Computed values

Formula; Space group; Method; Bulk modulus B0 [GPa]; lab value
benitoite-type BaO₉Si₃Ti; -; vdW-DF2; 107; bulk modulus 117.9 GPa (benitoite, low-pressure hexagonal, single crystal, single-crystal X-ray diffraction compression)
alunite (Al₃H₆KO₁₄S₂); -; LDA; 80; -
zinc-blende mercury selenide; -; r2SCAN+D4; 52; bulk modulus 51.7 GPa (zincblende)
SrGeO₃ (strontium germanate); Pm3̄m, #221; rev-vdW-DF2; 171; bulk modulus 203 GPa (powder, synchrotron X-ray diffraction at 22-55 GPa)
monoclinic copper germanium sulfide; -; LAK; 74; -
rock-salt europium monoxide; -; HSE06; 93; bulk modulus 92 GPa
B20 cobalt monosilicide; P2₁3, #198; r2SCAN0; 216; bulk modulus 207 GPa
hexagonal holmium manganite; P6₃cm, #185; AM05; 165; -